Simulation summary

We ran MS0 on SnPb2GeSe8 (space group P2/m) and found that its computed VBM–CBM gap is 0.0 eV. When Cd5S2Se3 (space group R3m) is calculated with r2SCANh, the computed VBM–CBM gap is 1.6 eV. We ran rVV10 on Pb2SeS (space group C2/m) and found that its computed VBM–CBM gap is 0.3 eV. Experimentally, PbS0.5Se0.5 (alloy, Fm-3m) has a band gap of 0.33 eV (300 K). We ran r²SCAN on YPb2SbO6 (space group C2/m) and found that its computed VBM–CBM gap is 2.7 eV. When In3GaP4 (space group P-4m2) (same cell size and shape as In3GaAs4) is calculated with HSE, the computed VBM–CBM gap is 0.9 eV. Experimentally, In0.75Ga0.25P (P63mc) has a band gap of 1.6 eV (nanostructure, 10 K, photoluminescence assigned to band-to-band emission). When HfTiO4 (space group I41/amd) is calculated with HSE, the computed VBM–CBM gap is 5.1 eV. In experiments on HfTiO4 (orthorhombic, Pbcn), the optical gap is 3.42 eV (film, annealed, indirect allowed transition, XPS Hf:Ti 0.38:0.62, optical absorption). We ran HISS on elemental rhodium (Rh) (space group I4/mmm) and found that its computed VBM–CBM gap is 0.0 eV. In experiments on Rh (phase not stated), the band gap is 0 eV (a metal, no gap). We ran HSE on wurtzite-derived Mg2PN3 (ε_[001] = -1%, uniaxial) and found that its computed VBM–CBM gap is 5.1 eV. Experiment gives unstrained Mg2PN3 (Cmc21) an optical gap of 5.0 eV (at an unstated temperature, by diffuse reflectance spectroscopy). When Y3CuZn2 (space group P-3m1) (same cell size and shape as Y3AuZn2) is calculated with HSE12s, the computed VBM–CBM gap is 0.0 eV. We ran HSE12 on LaZn4 (space group I4/mmm) and found that its computed VBM–CBM gap is 0.0 eV. We ran TM on Zr3Sc3Ru2Pd4 (space group I4/mmm) ((110)-plane biaxial strain: +0.8%) and found that its computed VBM–CBM gap is 0.0 eV. When 15R-SiC (space group R3m) is calculated with AM05, the computed VBM–CBM gap is 1.8 eV. Experimentally, it has a band gap of 3.0 eV (15R, indirect).